compound & symmetry & theory & remark & result & observed \\
\hline
CdB$_2$S$_4$ & #82 & PBE & - & V/N 17.4 Å3/atom & - \\
BaYCuTe$_3$ & #63 & HSE06 & - & computed energy band gap 1.17 eV & - \\
Rb$_2$CaOsO$_6$ & #225 & PBE & - & net magnetization 0.00 Bohr magnetons per atom & - \\
NaLaS4 & I422 & r2SCAN & - & V/N 22.1 Å3/atom & - \\
HoAuGe & P63mc & PBE & 4f moments left out & net magnetization 0.00 Bohr magnetons per atom & - \\
LiLaMgSb2 & P3m1 & HSE06 & - & computed energy band gap 0.97 eV & - \\
ZnSb2O6 & P-31m & HSE06 & - & computed E$_g$ (direct) 3.75 eV; D$_{calc}$ 6.39 g/cc; decomposition energy ΔE$_d$ (compound minus competing phases) 68 meV atom⁻¹ & ZnSb2O6 (P42/mnm): band gap = 3.31 eV (single crystal, 295 K, UV-vis absorption edge); ZnSb2O6 (tetragonal, C4 type, P42/mnm): density = 6.75 g/cm³ \\
K$_2$AgCd$_3$As$_3$ & #129 & r2SCAN & - & net magnetization 0.00 Bohr magnetons per atom & - \\